First-principles data

monoclinic Li3TeO4H (space group No. 11) by r2SCAN+rVV10 -> calculated minimum vertical gap between the valence and conduction bands 4.27 eV
NaZnN (space group Pmn21) by r2SCANh -> calculated minimum vertical gap between the valence and conduction bands 0.25 eV, volumetric mass density 4.05 g/cm^3
orthorhombic FeRb2O3 (space group No. 63) by r2SCAN+U -> calculated minimum vertical gap between the valence and conduction bands 0.63 eV
hexagonal W2K3Cl9 (space group No. 176) by HSEsol -> calculated minimum vertical gap between the valence and conduction bands 2.23 eV, calculated energy gap including spin-orbit interaction 2.03 eV, volumetric mass density 3.71 g/cm^3, E_hull (compound itself excluded from the hull) 20 meV/atom
monoclinic AgLi4SbS4 (space group No. 11) by HSE06 -> calculated minimum vertical gap between the valence and conduction bands 0.70 eV
cubic TlRbSe (space group No. 215) by HSE06 -> calculated minimum vertical gap between the valence and conduction bands 2.15 eV
trigonal CsAlS2O8 (space group No. 164) by HSE06 -> calculated minimum vertical gap between the valence and conduction bands 7.59 eV
rhombohedral ZnCdMg4N4 (space group No. 166) by HSE06 -> calculated minimum vertical gap between the valence and conduction bands 2.22 eV
monoclinic RbGe3AsS5 (space group No. 9) by HSE06 -> calculated minimum vertical gap between the valence and conduction bands 2.17 eV
rock salt TbN by HSE06 (remark: 4f levels left out) -> calculated minimum vertical gap between the valence and conduction bands 1.11 eV
monoclinic Re2FeO8 (space group No. 12) by r2SCAN+U+rVV10 -> calculated minimum vertical gap between the valence and conduction bands 1.80 eV
rhombohedral Zn2Mg2KAs3 (space group No. 166) by HSE06 -> calculated minimum vertical gap between the valence and conduction bands 1.48 eV
KInI2 (space group R-3m) by HSE06 -> calculated minimum vertical gap between the valence and conduction bands 3.20 eV
orthorhombic GeS by HSE06 -> calculated minimum vertical gap between the valence and conduction bands 1.57 eV; vs experiment: smallest direct gap = 1.59 eV (single crystal, 295 K, photoreflectance)
paraelectric hexagonal MnYO3 (space group No. 194) by r2SCAN+U -> calculated minimum vertical gap between the valence and conduction bands 1.33 eV; vs experiment: MnYO3 (P63cm): optical gap = 1.35 eV (powder, absorption edge)
trigonal BaRa2Cl6 (space group No. 164) by r2SCAN0 -> calculated minimum vertical gap between the valence and conduction bands 7.67 eV, volumetric mass density 4.29 g/cm^3, E_hull (compound itself excluded from the hull) 2 meV/atom
rhombohedral ScLiS2 (space group No. 166) by HSE06 -> calculated minimum vertical gap between the valence and conduction bands 3.65 eV
orthorhombic AlGaRb2H4 (space group No. 51) by HSE06 -> calculated minimum vertical gap between the valence and conduction bands 1.41 eV
tetragonal BeOsSi (space group No. 107) by r2SCAN -> calculated minimum vertical gap between the valence and conduction bands 1.71 eV
monoclinic Ac2SrTe4 (space group No. 12) by HSE06 -> calculated minimum vertical gap between the valence and conduction bands 2.48 eV
tetragonal Ta2BiLuO8 (space group No. 82) by HSE06 -> calculated minimum vertical gap between the valence and conduction bands 4.86 eV
hexagonal Zn2CuCa2Sb3 (space group No. 186) by HSE06 -> calculated minimum vertical gap between the valence and conduction bands 0.21 eV, volumetric mass density 5.24 g/cm^3, E_hull (compound itself excluded from the hull) 84 meV/atom
orthorhombic Mo2KBr7 (space group No. 42) by HSE06 -> calculated minimum vertical gap between the valence and conduction bands 2.55 eV, volumetric mass density 4.19 g/cm^3
monoclinic MnSb2S4 by r2SCAN+rVV10 -> calculated minimum vertical gap between the valence and conduction bands 1.39 eV